| formula | space group | system | method | remark | result | lab value |
|---|---|---|---|---|---|---|
| NbAu2Zn | Fm-3m | - | MACE-MPA-0 (machine-learned potential) | - | isotropic aggregate VP 3.539 km/s; shear sound speed (polycrystalline) 1.167 km/s; Debye temperature from elastic constants 152.7 K | - |
| CuFeBr2I2 | P1 | - | MACE-MPA-0 (machine-learned potential) | - | cell volume per atom 37.1 Å3/atom | - |
| hcp Ar | P63/mmc | - | r²SCAN+D3(BJ) | - | electron effective mass m* 0.57 m_e | Ar (solid, Fm-3m): electron mass 0.45 m_e (from Wannier series of methyl iodide impurity, impurity absorption spectra) |
| Li5MnPt6 | Immm | spins alternating (110) planes | PBEsol | - | mass density 12.99 g/cm³; mean NN distance 2.606 Å | - |
| Ni2PtCu4Al3 | P3m1 | at 16 GPa | PBEsol | - | D(E) averaged from about 0.2 eV below to about 0.2 eV above EF 0.370 states/eV per atom | - |
| KYIn2Cl6 | R3 | shear strain of +4.5% between the [1-100] and [0001] directions | PBEsol | doubtful: two programs disagree under PBEsol | electron effective mass m* 1.59 m_e | - |
| MnAu2Ag6 | P-1 | - | HSE06 | doubtful: it includes the strain energy of another functional's geometry | ΔEf -0.06 eV/atom | - |
| Ag2PdAu9 | C2/m | - | WC | - | D(E) averaged from about 0.4 eV below to about 0.4 eV above EF 0.311 states/eV per atom | - |
| MgZrRhIn | F-43m | - | HSEsol | - | calculated Eg^dir 1.641 eV; hole conductivity effective mass (directional harmonic mean) 0.698 m_e | - |
| Ge3SeTe2 | Pmmn | - | r²SCAN | - | ΔEf -0.04 eV/atom | - |
| URuGa5 | P4/mmm | shear strain of +3.6% between the [110] and [001] directions | HSE06 | not the ground state | calculated band-gap energy 0.00 eV | - |
| C8H6N2O2Se4 | P-1 | at 1.5 GPa | rVV10 | - | cell volume per atom 12.0 Å3/atom | - |
| V2WMn2 | R-3m | - | PBEsol+DMFT | - | largest lasting magnetic moment of any d shell in the paramagnetic regime 0.568 Bohr magnetons; instantaneous d-shell moment (maximum over sites) 2.115 Bohr magnetons; ratio of the quasiparticle effective mass to the band mass 1.481 | - |
| antifluorite Mg2Si | - | uniaxial strain ∥ [111]: +2.4% | PBEsol | - | cell volume per atom 21.4 Å3/atom | unstrained Mg2Si (Fm-3m): volume 21.22 Å³/atom (diffraction) |
| Sr2HgSn | Pm-3m | - | LAK | - | calculated band-gap energy 0.00 eV | - |
| Fe5In2Si | Fmmm | - | PET-OMat-S (machine-learned potential) | not the ground state | Hill shear modulus 45.23 GPa; E_VRH 120.1 GPa; maximum zone-centre phonon frequency ω_max of the modelled cell 315.6 cm⁻¹; Poisson's ratio from the Hill-averaged bulk and shear moduli 0.328; isotropic aggregate VP 4.673 km/s; shear sound speed (polycrystalline) 2.365 km/s | - |
| Co3PdNi4 | C2/m | -2% biaxial strain in the (100) plane | SevenNet-0 (machine-learned potential) | - | E(ε) − E(0) 5.895 meV/atom; mean in-plane normal stress in the tension-positive convention -4.316 GPa | - |
| In4B3P7 | Imm2 | P = 6 GPa | PET-OMat-S (machine-learned potential) | - | cell volume per atom 17.8 Å3/atom | - |
| Zr2CoGe2 | C2/m | at 10 GPa | r²SCAN | - | longest Co–X distance (X = first-shell neighbor) 2.400 Å; volume change -5.578 % | - |
| C10H12As2O4 | P-1 | - | rVV10 | - | ΔEf -0.27 eV/atom | - |
| Nb3CrC2N2 | P3m1 | spins ferromagnetic | HSE06 | - | calculated band-gap energy 0.00 eV | - |
| CuAlF5 | Immm | - | r²SCAN | - | cell volume per atom 11.3 Å3/atom | - |
| Au2AgIn | I4/mmm | - | r²SCAN | - | D(E) averaged from about 0.2 eV below to about 0.2 eV above EF 0.290 states/eV per atom | - |
| C14H8S6 | P21/c | at 3 GPa | PBEsol+D3(BJ) | - | calculated band-gap energy 0.79 eV | - |
| Ag2IrCl6 | R-3 | - | HSE06+D3(BJ) | - | calculated band-gap energy 0.00 eV | - |
| Y4Ag2InGa | R-3m | - | PET-OMat-S (machine-learned potential) | without LO-TO splitting | highest phonon wavenumber at q = 0 (without LO–TO splitting) 150 cm⁻¹ | - |
| Li | Fm-3m | - | WC | - | bulk modulus B 13 GPa | Li (bcc, Im-3m): bulk modulus 11.8 GPa |
| Mo2NiPt | Pmm2 | P = 2 GPa | r²SCAN | - | length of lattice vector a 2.681 Å; unit cell dimension b 4.345 Å; c lattice constant 4.818 Å; mass density 13.18 g/cm³; mean NN distance 2.669 Å; minimum first-shell distance around Mo 2.673 Å | - |
| Li3TaS3Te | R3m | - | MACE-MPA-0 (machine-learned potential) | - | elastic constant C44 10.63 GPa; Poisson's ratio from the Hill-averaged bulk and shear moduli 0.266; isotropic aggregate VP 2.884 km/s; shear sound speed (polycrystalline) 1.628 km/s; Debye temperature from elastic constants 172.4 K | - |
| C2H10N2Te5 | P21212 | - | r²SCAN+D3(BJ) | - | D(E) averaged from about 0.4 eV below to about 0.4 eV above EF 0.139 states/eV per atom | - |
| ScTi2N3 | P-3m1 | in the ScHf2N3 lattice | PBEsol | - | D(E) averaged from about 0.2 eV below to about 0.2 eV above EF 0.381 states/eV per atom | - |
| K2NiF4-type Ca2GeO4 | - | uniaxial strain ∥ [110]: +1.5%, transverse dimensions constant | PET-OMAD-S+D3(BJ) (machine-learned potential) | - | E(ε) − E(0) 2.013 meV/atom; stress along the uniaxial loading direction (positive for tension) 3.724 GPa | - |